Benchmark for YbIrGe (Pnma)

Volume. Calculations give 18.35 Å³/atom with DFT (r2SCAN). Measurements give 17.85 Å³/atom (diffraction).